Simulation summary

crystal  space group  case  theory  remark  result  experiment
GaTaO3  C2/m  -  HSEsol  -  heat of formation -2.26 eV atom⁻¹  -
Be1 Cd1 O2  I-42d  -  G0W0 from r2SCAN  -  computed Eg,dir − Eg (G0W0, no excitonic effects) 0.11 eV  -
Ca2 Hf7 O16  R-3  N_i center  r2SCAN meta-GGA  -  binding energy of an extra nitrogen atom to the host lattice -3.81 eV; excess volume of the cell with one added N atom over the pristine cell 8.6 Å^3; N-induced change in net cell magnetic moment (one atom added) 1 μB  -
NiCrO4  Cmcm  (011) surface  RPBE  relaxed again to a volume 9% larger than its try's  energy of hydrogen adsorption with the revised Perdew–Burke–Ernzerhof (RPBE) functional -0.72 eV; energy of sulfur adsorption with the revised Perdew–Burke–Ernzerhof (RPBE) functional 0.84 eV; DFT-RPBE ΔΔE_ads(H − S) -1.56 eV  -
C2 Fe1 Y2  C2/m  -  r2SCAN+rVV10  -  heat of formation -0.36 eV atom⁻¹  -
C1 N3 Zr4  R-3m  single indium impurity atom  r2SCAN meta-GGA  -  indium heat of solution 2.69 eV; In dissolution enthalpy under solute-saturated conditions 2.69 eV; relaxation volume of the In solute 1.6 Å^3  -
Cu1 Mg1 O2  Cmme  -  r2SCAN meta-GGA  -  heat of formation -1.83 eV atom⁻¹  -
Ca6 H1 O8 Ru1  I4mm  -  r2SCAN meta-GGA  -  heat of formation -2.63 eV atom⁻¹  -
(100) Ho4 O4 S3 surface  Amm2  against: Si  HSE06, as a correction to r2SCAN+rVV10  a learned potential puts a cut that couldn't be used 0.09 J/m² lower; 4f levels left out  ionisation energy calculated with HSE06 5.65 eV; HSE06 electron affinity 2.63 eV  -
Al7 Cu8 Mn1 O16  C2/m  -  B3LYP  -  density ρ 5.03 g/cm³; energy above the lowest-energy combination of other phases 14 meV/atom  -
Ca1 Pt1 Si1  P2_1/c  -  r2SCAN meta-GGA  -  G-modulus 36 GPa; modulus of elasticity 91 GPa  -
Al1 Os3 V2  P-3m1  -  r2SCAN meta-GGA  -  computed Eg 0.00 eV  -
Zr2RuOs  Fm-3m  -  r2SCAN meta-GGA  -  density ρ 11.28 g/cm³; energy above the lowest-energy combination of other phases -6 meV/atom; crystal binding energy relative to isolated atoms 7.13 eV atom⁻¹; Fermi-level density of states 0.21 per eV per atom  -
In4 O12 Sn3  P-1  S_i center  a hydrogen-like model (on r2SCAN's band mass)  a hydrogen-like estimate  donor ionisation energy (EC − ED) 0.01 eV  -
Ca2 O4 Sn1  Pbam  -  DD-r2SCANH with spin-orbit coupling  -  computed Eg 5.78 eV  band gap = 5.05 eV
CuCdAlTe3  Cm  -  HSE06 hybrid DFT  -  computed smallest direct gap 1.52 eV  -
(10-1) Co1 Te2 Th3 surface  C2/m  -  r2SCAN meta-GGA  on (10−1), next to Co and Th  dissociation barrier of adsorbed H2 (r2SCAN) 0.13 eV; final-state energy for H2 dissociation onto adjacent sites (r2SCAN) -0.86 eV; ETS(H2 dissociation, r²SCAN) -0.17 eV  -
Mg3 O6 Te1  P2_1/c  -  r2SCAN meta-GGA  -  heat of formation -2.29 eV atom⁻¹  -
C16 Si15 W1  Cm  -  HSE06 hybrid DFT  -  computed Eg 1.55 eV  -
(011) Ba1 In2 Te4 surface  Cccm  -  r2SCAN+rVV10  -  γ_surf 0.31 J/m2  -
Y2(CN2)3  C2/m  -  HSE06 hybrid DFT  -  computed Eg 3.57 eV  -
(001) Al6 Mg1 Pd1 surface  P4/mmm  -  r2SCAN meta-GGA  -  γ_surf 1.00 J/m2  -
Cl3 Ge1 La3  I4_132  -  r2SCAN+rVV10  -  cell volume per atom 30.2 Å³ per atom  -
Al2 Ca3 O6  I4/mmm  -  r2SCAN meta-GGA  -  cell volume per atom 11.4 Å³ per atom  Al2 Ca3 O6 (Pm-3m): volume = 13.43 Å³/atom (diffraction)